DFT results

Zn2HfSnO6 (#146), pressurized to 8 GPa
functional: PBEsol
remark: doubtful
mh* (harmonic average over directions): 2.990 m_0

Y2Sc3Al2N7 (R3m), +0.5% biaxial strain in the (0001) plane
functional: PET-MAD-S 1.6+D3(BJ) (machine-learned potential)
E_strain: 0.850 meV per atom
mean in-plane stress (negative in compression): 2.363 GPa

WMoGeSi3 (#38)
functional: PBE
mean atomic volume: 14.1 Å³/atom

NiRh2Al5 (#25)
functional: PBEsol
formation enthalpy: -0.58 eV per atom

HfZr3O8 (#25), (100) biaxial strain, ε = +1.6%
functional: PBE
remark: without LO-TO splitting
ω_max(Γ): 668 cm⁻¹

HfMoCSi (#160), in the unit cell of NbMoCSi
functional: LAK
D(E) averaged from about 0.2 eV below to about 0.2 eV above EF: 0.458 states/eV per atom
average Fermi velocity: 3.981 10⁵ m/s

Mo3ReS8 (Pmm2), -2% biaxial strain in the (010) plane
functional: PBE+D3(BJ)
maximum first-shell bond length around sulfur: 2.425 angstrom
εzz (z normal to the (010) plane): 0.886 %

Ge2ZrTiO6 (#123)
functional: LDA
calculated smallest direct gap: 1.422 eV

Fe (Fm-3m)
functional: r2SCAN
remark: doubtful
density ρ: 9.335 g/cm^3
nearest-neighbor distance averaged over all atoms: 2.413 angstrom
unit-cell parameter a: 3.412 angstrom
mean distance d_avg of the 12 nearest atoms from the Fe site: 2.413 angstrom
experiment: a = 3.591 Å (diffraction); Fe (phase not stated): density 7.919 g/cm³ (100 K)

HfGeTi2O8 (#25)
functional: rVV10
formation enthalpy: -2.82 eV per atom

Ir3Co (#65), (001) biaxial strain, ε = +1.5%
functional: PBE
D(E) averaged from about 0.4 eV below to about 0.4 eV above EF: 1.198 states/eV per atom
largest local magnetic moment (spin contribution): 1.522 μB

HfTiN2 (#123), (100) biaxial strain, ε = +0.5%
functional: PBEsol
mean atomic volume: 10.5 Å³/atom

Eu4CaO5 (I4/m)
functional: PBE+U
mean atomic volume: 16.6 Å³/atom

SbAlNP (R3m)
functional: PET-MAD-S 1.6 (machine-learned potential)
polycrystalline shear modulus in the Voigt-Reuss-Hill approximation: 23.72 GPa
E_VRH: 64.66 GPa
c11: 131.3 GPa
c12: 102.8 GPa
c13: 40.91 GPa
c33: 104.7 GPa

W2MoO9 (#65)
functional: PET-OMat-S (machine-learned potential)
polycrystalline shear modulus in the Voigt-Reuss-Hill approximation: 107.5 GPa
E_VRH: 264.6 GPa

LaAlSi (#109)
functional: PBE
mean atomic volume: 22.9 Å³/atom

gaspéite (NiCO3), (0001) biaxial strain, ε∥ = +1%, ε⊥ = 0
functional: PBEsol
net magnetic moment μ: 0.00 μ_B/atom

CsBaSb4 (#6), (100) biaxial strain, ε = -1%
functional: revPBE+D3(BJ)
D(E) averaged from about 0.2 eV below to about 0.2 eV above EF: 0.277 states/eV per atom
E_strain: 0.719 meV per atom
mean in-plane stress (negative in compression): -0.340 GPa

TaWN2 (#44), (001) biaxial strain, ε = +1.5%
functional: PBE
maximum first-shell bond length around tantalum: 2.235 angstrom
εzz (z normal to the (001) plane): -0.880 %

PtLiGe2 (#58)
functional: SevenNet-l3i5 (machine-learned potential)
mean atomic volume: 16.3 Å³/atom

1T-TaSe2 (#164)
functional: rev-vdW-DF2
remark: doubtful: it includes the strain energy of another functional's geometry
energy relative to the 2H phase: 13.33 meV per atom

TiTaRuCo5 (Pmm2), -1% biaxial strain in the (100) plane
functional: PBEsol
mean atomic volume: 11.6 Å³/atom

LiBiTi2O6 (#146), (0001) biaxial strain, ε = +3%
functional: PBEsol
εzz (z normal to the (0001) plane): -1.460 %

TiSSe (#164)
functional: GFN1-xTB (tight binding)
remark: doubtful: it relaxed to a cell whose proportions differ from the given one's by over 8%
D(E) averaged from about 0.2 eV below to about 0.2 eV above EF: 0.601 states/eV per atom